DFT results

We ran r2SCAN meta-GGA on Na$_5$Ag$_2$Tl$_5$ (space group #166) and found that its magnetization M is 0.0 Bohr magnetons per atom.
We ran r2SCAN meta-GGA on BaLa$_2$O$_2$ (space group #164) and found that its atomic volume is 24 Å³ per atom.
We ran an index that was given by hand on Mg$_2$ZrIr$_3$ (space group #65) (gap: HSE06) (remark: with an index that was given by hand) and found that its mask ΔBF between two pitches is 16.0 nm, its thickness for OD 3 at 193 nm is 52 nm, its photomask dense-line image contrast is 92.4 %, its n$_{film}$(193 nm) is 0.75 and its film extinction coefficient at 193 nm is 2.20.
When ScCr$_2$SbO$_8$ (space group #8) is calculated with r²SCAN+U, the maximum local magnetic moment is 1.50 μ_B, the magnetisation μ$_{0M}$ is 0.00 T and the energetic preference for ferromagnetism over the lowest-lying alternative ordering is -11 meV per magnetic atom.
When Na2ZrS3 (space group C2/m) is calculated with HSE06, on the structure from r²SCAN, the high-frequency dielectric constant (HSE06) is 5.26.
When Sr$_4$In$_3$ (space group #148) is calculated with r2SCAN meta-GGA, the compression modulus is 27 GPa.
We ran r2SCAN meta-GGA on the (031) SrV$_2$O$_5$ surface (space group #59) and found that its surface energy is 1.0 J/m^2.
When the (103) SrHg$_2$In$_2$ surface (space group #139) is calculated with r2SCAN meta-GGA, the surface energy is 0.7 J/m^2.
We ran r2SCAN meta-GGA on DyTiSi (space group P4/nmm) (remark: 4f moments left out) and found that its maximum local magnetic moment is 0.69 μ_B, its magnetisation μ$_{0M}$ is 0.09 T, its magnitude of the spin polarisation P at the Fermi energy is 29 % and its energetic preference for ferromagnetism over the lowest-lying alternative ordering is 37 meV per magnetic atom. Measurements on DyTiSi (P4/nmm) find an ordered moment of 9.4 μB (for Dy, give or take 0.3, at 2 K, by neutron diffraction, on a powder).
When the (311) Pd$_6$Ag$_2$S surface (space group #225) is calculated with r2SCAN meta-GGA, the surface energy is 1.3 J/m^2.
We ran phonons at Γ and the response to a field (r²SCAN+rVV10) on orthorhombic zinc germanium nitride (space group #33) and found that its static permittivity entered in the AMSET transport calculation is 9.9 and its effective polar optical phonon energy is 83 meV.
We ran r²SCAN, for one domain at 0 K on LiNbO3-type zinc metastannate and found that its absolute value of the piezoelectric charge constant d$_{33}$ along the c axis is 0.4 pC/N.
We ran the Bethe-Salpeter equation (on r²SCAN's bands) on Li2TeO4 (space group P21/c) and found that its BSE binding energy of the lowest singlet exciton is 1.052 eV, its singlet–triplet exchange splitting of the lowest exciton is 238.1 meV, its oscillator strength of the first bright exciton along its strongest polarization direction is 0.4 per nm³, its total oscillator strength of the first bright excitonic transition is 0.14 per nm³, its splitting between the lowest singlet and the first non-dark singlet is 175 meV and its E(first bright exciton) − E(S$_1$) is 718 meV.
When Ta$_2$Se$_9$ (space group #2) is calculated with r²SCAN+rVV10, the theoretical density is 6.27 g/cc, the decomposition energy (negative if stable) is 31 meV/atom and the energy of cohesion is 4.25 eV atom⁻¹.
When Pr$_2$Cu$_7$Al$_3$ (space group #10) is calculated with r2SCAN meta-GGA (remark: 4f levels left out), the theoretical bandgap is 0.0 eV.
We ran r2SCAN meta-GGA on Hf$_3$C$_2$N (space group #71) and found that its elastic shear modulus is 207 GPa and its Young's modulus E is 491 GPa.
When CdSiN2 (space group Pna21) is calculated with r²SCAN+rVV10, the magnetization M is 0.0 Bohr magnetons per atom.
When monoclinic Cu$_2$SiS$_3$ is calculated with r²SCANh (remark: without LO-TO splitting), the ω$_{max}$(Γ) is 568 cm⁻¹.
We ran r²SCAN+rVV10 on the (011) NaSn$_4$Te$_5$ surface (space group #71) and found that its E$_{vac}$ − E$_F$ is 4.0 eV.
When CaNd2ZrN4 (space group Fmm2) is calculated with r2SCAN meta-GGA, the high-frequency dielectric constant is 8.14, the frequency of the lowest-lying optic mode at the zone centre is 136 cm⁻¹, the ω$_{max}$(Γ) with LO–TO splitting is 585 cm⁻¹ and the mean infrared-active phonon frequency is 230 cm⁻¹.
When Hf$_4$CdZn (space group #65) is calculated with r2SCAN meta-GGA, the elastic shear modulus is 57 GPa and the Young's modulus E is 146 GPa.
We ran r2SCAN meta-GGA on LiCa$_3$Ni (space group #11) and found that its formation energy per atom is 0.0 eV atom⁻¹.
When double perovskite calcium orthotellurate is calculated with r²SCAN, quasi-harmonic to first order, the r2SCAN-calculated average linear thermal expansivity at room temperature is 9.4 ppm/K, the linear thermal expansivity α averaged from 300 K to 1000 K using the r2SCAN meta-GGA is 10.8 ppm/K, the Grüneisen γ (300 K, r²SCAN) is 1.39 and the r2SCAN thermal pressure coefficient at room temperature is 3.42 MPa/K.
When Ta$_3$W$_2$Os (space group #65) is calculated with r2SCAN meta-GGA, the atomic volume is 16 Å³ per atom.